DFT results

rhombohedral BTO, at 15 GPa
functional: HSE06 hybrid DFT
calculated band gap: 3.41 eV
measured: BaTiO3 (tetragonal, P4mm) at ambient pressure: band gap = 3.2 eV

LiIrSe2 (No. 166), +1.5% biaxial strain in the (11-20) plane
functional: HSE06 hybrid DFT
calculated band gap: 1.72 eV

Cs2MoOF5 (No. 107), -2.4% biaxial strain in the (001) plane
functional: PBEsol0
calculated band gap: 3.95 eV

SrMgSi3 (No. 119), on the lattice of SrMgAl3
functional: r2SCAN meta-GGA
calculated band gap: 0.00 eV

selenium (Se) (No. 12), at 1 GPa
functional: MS2
calculated band gap: 0.31 eV
measured: Se (P3121) at ambient pressure: band gap = 1.74 eV

niobium ditelluride (NbTe2) (No. 160)
functional: HSEsol
calculated band gap: 0.00 eV
measured: NbTe2 (phase not stated): band gap = 0 eV (metallic, no gap)

CsRbK2I4 (P2/m)
functional: DSH
calculated band gap: 6.56 eV

ordered Sr0.25Ca0.75Ge (No. 8), +1% uniaxial strain along [100]
functional: DFT (PBEsol)
calculated band gap: 0.00 eV

Ir6Zn3ZrAl2 (No. 71), +1.5% biaxial strain in the (100) plane
functional: BLYP
calculated band gap: 0.00 eV

SrAgGa3 (No. 107)
functional: r²SCAN-L
calculated band gap: 0.00 eV

PbGe2Te3 (No. 8)
functional: r2SCAN meta-GGA
calculated band gap: 0.76 eV

Mg4CuAg3Sb4 (No. 215)
functional: DFT (PBEsol)
calculated band gap: 0.00 eV

Sc6NiRu2Ir3 (No. 12)
functional: PBEsol+DMFT
calculated band gap: 0.00 eV

Pd2CuGa (No. 123)
functional: HSE06 hybrid DFT
calculated band gap: 0.00 eV

4H hexagonal elemental silver, +2% biaxial strain in the (0001) plane, other dimensions held
functional: HSE06 hybrid DFT
calculated band gap: 0.00 eV
measured: unstrained Ag (phase not stated): band gap = 0 eV (a metal, no gap)

barium orthostannate (Ba2SnO4) (No. 70)
functional: HSE06 hybrid DFT
calculated band gap: 4.28 eV

ordered Pb2HgSe2Te0.5S0.5 (No. 8), on the lattice of Cd4Hg2Se4TeS
functional: HSE06 hybrid DFT
calculated band gap: 0.63 eV

ordered In0.5Al0.5P (No. 115), +0.5% biaxial strain in the (110) plane
functional: HSE06 hybrid DFT
calculated band gap: 2.23 eV
measured: In0.5Al0.5P (zincblende random alloy, F-43m): smallest direct gap = 2.6 eV (film, low-temperature optical absorption)

bismuth tribromide (BiBr3) (No. 12), -0.5% biaxial strain in the (001) plane
functional: optB86b-vdW
calculated band gap: 2.66 eV

Hg4SnPb3S4 (No. 156)
functional: HSE12s
calculated band gap: 0.24 eV

Ba3Hf2O7 (No. 139)
functional: DFT-LDA
calculated band gap: 3.56 eV

SnSeTe (No. 164), +1.5% biaxial strain in the (0001) plane
functional: rVV10
calculated band gap: 0.00 eV

Pb2SnS3 (Immm), +0.5% biaxial strain in the (010) plane
functional: AM05
remark: doubtful: the gap is so narrow that the bands may be crossed or inverted
calculated band gap: 0.02 eV

CaMg2Cu2 (No. 139)
functional: r2SCAN meta-GGA
calculated band gap: 0.00 eV

RbLiZnF6 (P312), on the lattice of RbLiHgF6
functional: r²SCAN+SOC
remark: doubtful: a missing or small moment may come from starting with too little spin, or none
calculated band gap: 0.00 eV

Cd4SeTe3 (P3m1)
functional: HSE06 hybrid DFT
calculated band gap: 1.20 eV

NbWSSe3 (No. 156), +1.6% biaxial strain in the (0001) plane
functional: HSE06+D3(BJ)
calculated band gap: 0.00 eV

Sn6S2SeTe3 (No. 12)
functional: DFT (PBEsol)
calculated band gap: 0.00 eV

La2CrCoO6 (No. 148)
functional: HSE03
calculated band gap: 1.59 eV

SrSnSSe (No. 25)
functional: HSE06 hybrid DFT
calculated band gap: 0.63 eV

TiHf2NbC4 (Pmm2)
functional: DFT-LDA
calculated band gap: 0.00 eV

calcium metaantimonate (CaSb2O6) (No. 12)
functional: r²SCANh
calculated band gap: 3.46 eV
measured: CaSb2O6 (layered structure, P-31m): band gap = 3.6 eV